When ordered K0.5Li1.5Se [Pmn21] is calculated with r2SCAN+rVV10, the volume is 21.2 Å³/atom. When La3Pt3Th [R-3c] is calculated with r2SCAN meta-GGA, the volume is 27.6 Å³/atom. We ran r2SCAN meta-GGA on NdAl3(BO3)4 [R32] and found that its volume is 9.2 Å³/atom. We ran r2SCAN meta-GGA on Au4Si [I-42m] and found that its volume is 18.0 Å³/atom. We ran r2SCAN+rVV10 on Ca5Sb2O2 [P4/mmm] and found that its volume is 23.1 Å³/atom. We ran HSE06 hybrid DFT on K2N4TiW [I-4] and found that its volume is 17.4 Å³/atom. When Ho3MgC [Pm-3m] is calculated with r2SCAN meta-GGA, the volume is 24.1 Å³/atom. When AgO2Rb [Cmcm] is calculated with r2SCAN+rVV10, the volume is 20.2 Å³/atom. When LaY [R-3m] is calculated with r2SCAN meta-GGA, the volume is 35.3 Å³/atom. When B5BaC [P4mm] is calculated with r2SCAN meta-GGA, the volume is 10.3 Å³/atom. When IrPa3 [Cmcm] is calculated with r2SCAN meta-GGA, the volume is 23.3 Å³/atom. We ran r2SCAN meta-GGA on tantalum(IV) carbide [P63/mmc] and found that its volume is 11.4 Å³/atom. Experiment gives TaC (Fm-3m) a volume of 11.04 Å³/atom (diffraction). When AuH2NaS2 [P-1] is calculated with r2SCAN+rVV10, the volume is 18.6 Å³/atom. When CeCo4Lu [F-43m] is calculated with r2SCAN meta-GGA, the volume is 14.9 Å³/atom. When BaO3Sb [P-1] is calculated with r2SCAN meta-GGA, the volume is 15.5 Å³/atom. When CsTe2 [C2] is calculated with r2SCAN+rVV10, the volume is 47.4 Å³/atom. We ran r2SCAN meta-GGA on double perovskite lanthanum magnesium titanate and found that its volume is 12.2 Å³/atom. In experiments on it, the volume is 12.10 Å³/atom (diffraction). When As2CaY [R-3m] is calculated with r2SCAN meta-GGA, the volume is 25.8 Å³/atom. We ran r2SCAN meta-GGA on GaO6Y3 [Cmc21] and found that its volume is 13.3 Å³/atom. We ran r2SCAN meta-GGA on Au3Hg2Bi [R3m] and found that its volume is 21.6 Å³/atom. We ran r2SCAN+rVV10 on BHO4Zn2 [P21] and found that its volume is 11.2 Å³/atom. When AlPSi [Imm2] is calculated with HSE06 hybrid DFT, the volume is 20.5 Å³/atom. We ran r2SCAN meta-GGA on IrLiSi4 [I4/mcm] and found that its volume is 13.9 Å³/atom. We ran HSE06 hybrid DFT on BiO6SbSn [P312] and found that its volume is 13.7 Å³/atom.